DFT results

Crystal	Space group	Case	Theory	Remark	Result	observed
La4Si3	I-43d	-	r²SCAN+rVV10	-	mean atomic volume 29 Å³ per atom	-
At2 Ge1	#164	-	r²SCAN+rVV10	-	density ρ 7.21 g/cc; energy relative to competing phases -42 meV/atom	-
Co1 Ga8 Zr2	#123	(112) face, non-spin-polarized	r2SCAN	-	surface energy 1.0 J/m²	-
Ba1 F5 Sb1	#57	-	r²SCAN+rVV10	-	density ρ 4.95 g/cc; energy relative to competing phases -67 meV/atom; E_coh 4.66 eV atom⁻¹	-
Y3ONS2	R3m	-	HSE06	-	mean atomic volume 19 Å³ per atom	-
Cu2 Sn2 Sr1 Te4	#8	-	r²SCAN+rVV10	-	magnetic moment per atom 0.0 μB/atom	-
GaO (gallium(II) oxide)	#194	-	r²SCAN with independent particles and HSE06's gap, at long wavelengths	-	static birefringence Δn (IPA) 0.000; long-wavelength refractive index (IPA) 2.16	-
Mg3In2GaAs3Se3	Pmm2	-	HSE06	-	mean atomic volume 27 Å³ per atom	-
BiO₂ (bismuth tetroxide)	#15	-	r2SCAN	-	κ_L along a at room temperature (BTE, r2SCAN) 5.09 W/(m K); phonon thermal conductivity along b at room temperature from r²SCAN Boltzmann transport calculations 4.08 W/(m K); c-axis lattice thermal conductivity at room temperature from the Boltzmann transport equation with r2SCAN 5.47 W/(m K); phonon MFP at 50% of cumulative κ_L at room temperature from the Boltzmann transport equation with r2SCAN 18.1 nm; directionally averaged lattice thermal conductivity κ_l at room temperature for a monoisotopic composition (Peierls–Boltzmann equation, r2SCAN) 4.60 W/(m K); four-phonon contribution to the total scattering rate of heat-carrying phonons at room temperature (BTE, r2SCAN) 10.2 %	-
Be1 Ge1 Hf1	#187	(101̄1) face	PBEsol	-	surface energy 1.9 J/m²	-
Ir1 O3 Sc1	#161	-	r2SCAN	-	mean atomic volume 11 Å³ per atom	-
Ca₄LuO(BO₃)₃ (LuCOB)	#8	-	HSE06	-	calculated direct band gap 6.25 eV	-
Hg2 S1 Te1	#122	-	r2SCAN	-	magnetic moment per atom 0.0 μB/atom	-
HfSn2O6	Pnnm	-	r2SCAN	-	bulk modulus K 214 GPa	-
Ga1 Ge1 Ir1	#99	-	PBEsol	-	density ρ 11.53 g/cc; energy relative to competing phases 175 meV/atom; DOS at E_F 0.386 per eV per atom	-
MgAl₂S₄ (magnesium thioaluminate)	#166	-	r²SCAN with the gap of HSE06, with independent particles	-	highest principal refractive index n_max (λ → ∞) 2.23; WDD single-effective-oscillator energy E_o 7.4 eV	-
SiS₂ (silicon(IV) sulfide)	#137	-	HSE06	-	mean atomic volume 24 Å³ per atom	SiS2 (I-42d): volume = 21.34 Å³/atom (diffraction)
Cs3 Hf2 K1 O6	#11	-	r2SCAN	-	bulk modulus K 44 GPa	-
Al1 Ba4 O8 Ta1	#14	-	r2SCAN	-	density ρ 6.36 g/cc; energy relative to competing phases -23 meV/atom; E_coh 6.23 eV atom⁻¹	-
Ag2PdO3	Cm	temperature: 900, bands: hse06, carriers: electrons, doping: 19	perturbation theory (r²SCAN)	-	electronic contribution to the dielectric constant as entered in AMSET 12.7	-
As4 Be1 In6 Se4	#216	-	r²SCAN+rVV10	-	shear modulus μ 27 GPa; elastic modulus (E) 69 GPa	-
NaSnCl₃ (sodium trichlorostannate)	#161	-	r²SCAN+rVV10	without LO-TO splitting	highest Γ-point phonon frequency 253 cm⁻¹	-
Be1 Bi2 O4	#70	-	B3LYP	without LO-TO splitting	highest Γ-point phonon frequency 732 cm⁻¹	-
YCoC	P42/mmc	-	r2SCAN	-	density ρ 5.80 g/cc; energy relative to competing phases -45 meV/atom; DOS at E_F 0.23 per eV per atom	-